DFT results

- monoclinic InGaAl2Sb4 (space group #8): DD-PBE0 computed bandgap 0.74 eV
- monoclinic Ta5NbC3 (space group #8): r2SCAN mass density 13.79 g cm⁻³, mean distance to the closest neighbouring atom 2.179 angstrom, length of lattice vector a 5.407 angstrom, b-axis length 9.369 angstrom, unit-cell parameter c 4.915 angstrom, β angle of the conventional unit cell 90.18 °
- rhombohedral ZnSnBi2 (space group #160): HISS+SOC computed bandgap 0.00 eV
- tetragonal MnCo5P (space group #123): WC net magnetic moment μ 0.26 Bohr magnetons per atom
- Al2GeSe (space group I-42d), +3% biaxial strain in the (001) plane: EV93 computed bandgap 1.56 eV
- trigonal LaYZn2In2 (space group #164): LDA mean density of states in a window of roughly ±0.2 eV centred on EF 0.624 states/eV per atom
- 4H-zinc sulfide, -1% [0001] uniaxial strain: HSE06 volume 19.9 Å³ per atom [lab value: unstrained ZnS (4-layer polytype, P63mc): volume = 19.81 Å³/atom (diffraction)]
- SnGe4C (space group I-4m2), -0.75% biaxial strain in the (001) plane: PET-OMAD-S (machine-learned potential) strain energy 0.784 meV atom⁻¹, average of the two in-plane principal stresses (tension taken as positive) -0.830 GPa
- hexagonal InFeO3, P = 3 GPa: PBEsol (remark: not the ground state; doubtful; without LO-TO splitting) ω_max(Γ) 688 cm-1
- orthorhombic Al2S2Se (space group #44): PET-OMAD-S+D3(BJ) (machine-learned potential) (remark: without LO-TO splitting) ω_max(Γ) 451 cm-1
- tetragonal AgAlSiS4 (space group #82), -0.5% (001) biaxial strain: PBEsol εs 8.0
- BeZnSeTe (space group R3m), +3% uniaxial strain along [1-100]: r2SCAN strain energy 5.783 meV atom⁻¹, axial stress under uniaxial loading (tensile positive) 2.726 GPa
- CuSnBi (space group F-43m): PET-OMAD-S (machine-learned potential) formation energy from the elements 0.07 eV/atom
- tetragonal Mg4Cu3In (space group #123): LDA computed bandgap 0.00 eV
- Mg2CdZnO4 (space group P-4m2), at 2 GPa: evGW0@r²SCAN computed direct gap Eg,dir 3.490 eV
- cubic BaSrFe2O6 (space group #225): HSE12s computed bandgap 0.00 eV